{"compound": "ZnSiN2", "space_group": "R3m, rhombohedral", "system": "-1.6% (0001) biaxial strain", "method": "PET-MAD-S 1.6 (machine-learned potential)", "E_strain [meV/atom]": 7.081, "mean biaxial stress (tension positive) [GPa]": -7.004}
{"compound": "L10 PdFe", "method": "PBEsol", "mean atomic volume [Å^3/atom]": 13.2}
{"compound": "Li2O", "space_group": "Fm-3m", "system": "+0.8% biaxial strain in the (111) plane", "experimental value": "unstrained Li2O (Fm-3m): band gap 8.0 eV (single crystal)", "method": "HSE06@PBE", "calculated bandgap energy [eV]": 6.63}
{"compound": "MgZr2N3I", "space_group": "P4/mmm, tetragonal", "method": "r2SCAN", "average DOS within approximately ±0.2 eV of the Fermi level [states/eV per atom]": 0.220, "GH [GPa]": 56.11, "Hill-averaged Young's modulus [GPa]": 144.3, "elastic constant C11 [GPa]": 297.6, "elastic constant C12 [GPa]": 120.2, "elastic constant C13 [GPa]": 34.09}
{"compound": "ordered GeS0.25Se0.75", "space_group": "Pm, monoclinic", "method": "rev-vdW-DF2", "ΔEf [eV/atom]": -0.28}
{"compound": "WMoS2Se2", "space_group": "P-6m2", "system": "+2.4% biaxial strain in the (0001) plane", "method": "PBE+D3(BJ)", "mean atomic volume [Å^3/atom]": 19.3}
{"compound": "V2ZrTi2N5", "space_group": "Cm, monoclinic", "method": "PET-OMat-S (machine-learned potential)", "bulk modulus B0 [GPa]": 246}
{"compound": "LiAlCl2Br2", "space_group": "Cm, monoclinic", "method": "PBE+D3(BJ)", "remark": "doubtful", "hole conductivity effective mass (directional harmonic mean) [m_e]": 0.962}
{"compound": "La2ScInO6", "space_group": "P21/c, monoclinic", "method": "PBEsol", "ΔEf [eV/atom]": -3.09}
{"compound": "antiperovskite La3AlN", "space_group": "Pm-3m, cubic", "method": "PBEsol", "ΔEf [eV/atom]": -0.81}
{"compound": "HfO2", "space_group": "P42/nmc", "method": "PBE", "remark": "doubtful", "hole conductivity effective mass (directional harmonic mean) [m_e]": 1.242}
{"compound": "ZrTa7C8", "space_group": "I4/mmm, tetragonal", "system": "+1.2% (001) biaxial strain", "method": "MACE-MPA-0 (machine-learned potential)", "E_strain [meV/atom]": 7.963, "mean biaxial stress (tension positive) [GPa]": 9.119}
{"compound": "Ba2BiTaS6", "space_group": "Fm-3m", "system": "at 4 GPa", "method": "PET-OMat-S (machine-learned potential)", "mean atomic volume [Å^3/atom]": 25.6}
{"compound": "ScGaAl2O6", "space_group": "R3, rhombohedral", "system": "+4.5% (0001) biaxial strain", "method": "PBEsol", "calculated Eg (direct) [eV]": 3.249}
{"compound": "AlTaO4", "space_group": "P-421m", "method": "GLLB-SC", "calculated Eg (direct) [eV]": 6.169}
{"compound": "Ta2NbN3", "space_group": "P-6, hexagonal", "method": "PBEsol", "average DOS within approximately ±0.2 eV of the Fermi level [states/eV per atom]": 0.109}
{"compound": "GeBi2Te4", "system": "isolated sheet", "method": "r2SCAN", "a [Å]": 4.319, "average nearest-neighbor distance ⟨dNN⟩ [Å]": 3.022, "vertical distance between the top and bottom atoms [Å]": 11.34, "shortest Ge–neighbor distance in the first coordination shell [Å]": 2.839, "first-shell Ge bond distance (max.) [Å]": 2.839}
{"compound": "SiO2", "space_group": "Cmcm, orthorhombic", "system": "+1% (100) biaxial strain", "experimental value": "unstrained SiO2 (quartz, P3121): band gap 9.0 eV (approximate)", "method": "HSE06@PBE", "calculated bandgap energy [eV]": 7.23}
{"compound": "ordered Cd0.25Zn0.75O", "space_group": "Cm, monoclinic", "experimental value": "Cd0.25Zn0.75O (alloy, P63mc): band gap 2.46 eV (film, near-band-edge luminescence)", "method": "HSE06@PBE", "calculated bandgap energy [eV]": 1.92}
{"compound": "Ba2SrTi3O9", "space_group": "P4mm, tetragonal", "system": "+0.8% (001) biaxial strain", "method": "PBEsol", "hole conductivity effective mass (directional harmonic mean) [m_e]": 1.227}
{"compound": "delta2-MoN", "method": "PBE+D3(BJ)", "mean Fermi velocity ⟨vF⟩ [10⁵ m/s]": 6.968}
{"compound": "HfTiVN3", "space_group": "P3m1", "method": "PET-OMat-S (machine-learned potential)", "elastic constant C44 [GPa]": 169.5, "Poisson's ratio (Voigt–Reuss–Hill average)": 0.257, "polycrystalline longitudinal elastic wave velocity vl [km/s]": 6.949, "S-wave velocity of the polycrystalline material [km/s]": 3.974, "elastic Debye temperature θD [K]": 607.7}
{"compound": "SnGeSe4", "space_group": "P2/m", "system": "+3% biaxial strain in the (100) plane, other dimensions held", "method": "vdW-DF-cx", "remark": "doubtful", "average DOS within approximately ±0.2 eV of the Fermi level [states/eV per atom]": 0.171}
{"compound": "SnCuO2", "system": "sheet, +1.5% uniaxial strain in its plane, at right angles to a shortest lattice vector", "method": "PBE", "E_strain [meV/atom]": 0.561, "uniaxial stress (tension positive) [N/m]": 0.544}